Calculated properties

1. ordered W1.5Mo0.5Co (space group Fmm2, No. 42): HSE06 theoretical band gap 0.0 eV
2. SrAu3 (space group R-3m, No. 166): PBEsol bulk modulus 61 GPa
3. HfRh (space group P21/m): HSE06 (remark: doubtful) density of states within about 0.4 eV of the Fermi level 0.472 states/eV per atom, highest zone-centre vibration of the computed cell 196.9 cm⁻¹
4. TaMoCN (space group P-3m1, No. 164): PBEsol volume 11 Å³ per atom
5. CoCuTi2 (space group Imm2, No. 44): r²SCAN density of states within about 0.2 eV of the Fermi level 0.805 states/eV per atom, mean Fermi velocity 2.080 10⁵ m/s, shear modulus (Hill average) 31.39 GPa, Young's modulus (Hill average) 88.24 GPa, Poisson's ratio (Hill average) 0.406, longitudinal speed of sound in a polycrystal 5.445 km/s
6. KAuTe (space group P63/mmc, No. 194): rev-vdW-DF2 volume 31 Å³ per atom; vs measured: volume 30.36 Å³/atom (diffraction)
7. Nb4InC2S (space group P-6m2): LDA (remark: doubtful: it includes the strain energy of another functional's geometry) formation energy -0.8 eV per atom
8. Co3Si (space group Pm-3m), +1.5% biaxial strain in the (111) plane, other dimensions held: r²SCAN mean distance to the nearest neighbour 2.499 Å, shortest distance from Co to its first shell of neighbours 2.499 Å, longest distance from Co to its first shell of neighbours 2.524 Å
9. HgZn5S3Te3 (space group P3m1, No. 156): PBEsol elastic constant C44 17.73 GPa, Poisson's ratio (Hill average) 0.327, longitudinal speed of sound in a polycrystal 3.874 km/s, transverse speed of sound in a polycrystal 1.965 km/s, elastic Debye temperature 226.1 K
10. Mg2BeHgZn2Te3S3 (space group P1, No. 1): PBEsol (remark: doubtful) mean electronic relative permittivity 7.367, long-wavelength refractive index (mean over directions) 2.714
11. ordered Sc0.5Al0.5N (space group R-3m, No. 166), at 2.5 GPa: vdW-DF-cx theoretical band gap 0.8 eV
12. V2Ru3 (space group I4/mmm, No. 139): r²SCAN volume 14 Å³ per atom
13. InAl3P4 (space group Amm2), at 6 GPa: PBEsol lowest optical phonon at the zone centre (negative if imaginary) 54.26 cm⁻¹, mean lattice thermal conductivity at 300 K 24.10 W/(m K), mean lattice thermal conductivity at 300 K with a single isotope of each element 24.14 W/(m K)
14. γ-TiAl (space group P4/mmm, No. 123): LDA density of states within about 0.2 eV of the Fermi level 1.244 states/eV per atom, mean Fermi velocity 2.908 10⁵ m/s
15. TaNb3C2P2 (space group P3m1, No. 156): PET-MAD-S 1.6 (machine-learned potential) bulk modulus 207 GPa
16. NaLi2BiBr6 (space group R-3, No. 148): r²SCAN volume 29 Å³ per atom
17. LiK2Rb2F5 (space group C2/m): AM05 theoretical band gap 5.8 eV
18. Rb2TiBrCl5 (space group I4mm, No. 107): PET-OMAD-S (machine-learned potential) formation energy -1.8 eV per atom
19. Lu2Ga2P2SbAs (space group P2, No. 3), on the lattice of In2Ga2P2SbAs: PBEsol (remark: without LO-TO splitting) highest zone-center phonon 345 cm⁻¹
20. L12 TiPd3 (space group Pm-3m, No. 221), -1.5% biaxial strain in the (111) plane: r²SCAN theoretical band gap 0.0 eV
21. WC-type OsB: PET-OMAD-S (machine-learned potential) elastic constant C44 190.5 GPa, Poisson's ratio (Hill average) 0.272, longitudinal speed of sound in a polycrystal 6.047 km/s, transverse speed of sound in a polycrystal 3.386 km/s, elastic Debye temperature 517.3 K
22. Sr2HgO3 (space group R-3m): revTPSS (remark: doubtful: it includes the strain energy of another functional's geometry) formation energy -2.0 eV per atom
23. Nb3Al (space group P4/mmm, No. 123): LDA density of states within about 0.4 eV of the Fermi level 0.690 states/eV per atom
24. Hf2CuGe (space group P4/mmm, No. 123): N12 (remark: without LO-TO splitting) highest zone-center phonon 210 cm⁻¹
25. Tl2HgSiSe4 (space group I-42m): HISS+SOC theoretical band gap 1.4 eV
26. LiCuAl2S4 (space group I-4, No. 82): r2SCAN+D4 mean electronic relative permittivity 4.971, long-wavelength refractive index (mean over directions) 2.229, birefringence (extraordinary less ordinary index) -0.026
27. Au2CdSiTe4 (space group I-42m): r2SCANh volume 31 Å³ per atom
28. Cu2SiO4 (space group I-42d, No. 122), +1.6% biaxial strain in the (001) plane: PBEsol density of states within about 0.4 eV of the Fermi level 0.899 states/eV per atom, spin polarisation near the Fermi level -20.53 %, largest spin moment on one atom 0.273 μB
29. BaAgI2Br (space group C2, No. 5): GW (G0W0@r2SCAN) theoretical band gap 4.6 eV
30. ScAlPAs (space group R3m): r2SCAN+D3(BJ)-ATM formation energy -0.9 eV per atom
31. LiRu (space group P-6m2, No. 187): r²SCAN density of states within about 0.2 eV of the Fermi level 0.812 states/eV per atom, mean Fermi velocity 5.517 10⁵ m/s, Drude plasma energy (mean over directions) 8.058 eV, Drude plasma energy (in the basal plane) 9.860 eV, Drude plasma energy (along c) 0.583 eV, resistivity times mean free path, ρλ (mean over directions) 5.489 10⁻¹⁶ Ω m²
32. YbIn2Sb2 (space group P-3m1, No. 164): rVV10 (remark: doubtful: it relaxed to a cell whose proportions differ from the given one's by over 8%; 4f levels left out) theoretical band gap 0.0 eV